[DFT-PBEsol] orthorhombic NbPO5 (Pnma), -2% uniaxial strain along [100]: longest distance from P to its first shell of neighbours = 1.541 Å, mean transverse strain = 0.700 %
[PBE+D3(BJ)] beta-ZrNCl, at 3 GPa: volume = 16.3 Å³/atom [experimental value: ZrNCl (R-3m) at ambient pressure: volume = 17.29 Å³/atom (diffraction)]